Calculated properties

HSE12s run on PdSnS4 in P2/m finished: calculated electronic band gap = 1.12 eV
HSE06 run on TaMoGe2Si2 in Amm2 finished: calculated electronic band gap = 0.00 eV
LDA run on Cr2ZrS4, (001)-cut slab, film thickness ~11 Å, plane indexed on the ordered lattice, O replacing the outermost S atoms finished: calculated electronic band gap = 0.00 eV
HSE06 run on La3CoAl3Si2, (10-10)-cut slab, film thickness ~12 Å, plane indexed on the ordered lattice, Lu replacing the outermost La atoms finished: calculated electronic band gap = 0.00 eV
r2SCAN+rVV10 run on ScNi8P2(001) slab in C2/m, d_slab = 6.7 Å finished: calculated electronic band gap = 0.00 eV
HSE06 run on Ti3RhIr8 in P2/m finished: calculated electronic band gap = 0.00 eV
HSE06 run on Pd4Au5, (001)-cut slab, ≈12-Å-thick layer, film plane {100} in the underlying cubic frame finished: calculated electronic band gap = 0.00 eV
HSE06 run on Y3Ru2Au in P4/mmm finished: calculated electronic band gap = 0.00 eV
HSE06 run on Ba2SrCu3As3 in R32 (remark: doubtful) finished: calculated electronic band gap = 0.46 eV
HSE06 run on TiNb2 in I4/mmm finished: calculated electronic band gap = 0.00 eV
HSE06 run on Sc6Zr2Ag(10-10) slab in P-62m, d_slab = 14.6 Å finished: calculated electronic band gap = 0.00 eV
r2SCAN run on Hf5CN4(100) slab in C2/m, d_slab = 13.9 Å finished: calculated electronic band gap = 0.00 eV
HSE06 run on LiNd2O3H(010) slab in Immm, d_slab = 3.6 Å finished: calculated electronic band gap = 4.22 eV
LDA run on Nb2Cu, (001)-cut slab, thickness ≈ 9 Å finished: calculated electronic band gap = 0.00 eV
mBEEF run on BaRhGe3(100) slab in I4mm, d_slab = 11.3 Å finished: calculated electronic band gap = 0.00 eV
r2SCAN run on Ni3S2(0001) slab in R32, d_slab = 4.7 Å finished: calculated electronic band gap = 0.00 eV; vs experiment: bulk Ni3S2 (R32): band gap 0 eV (a metal, no gap)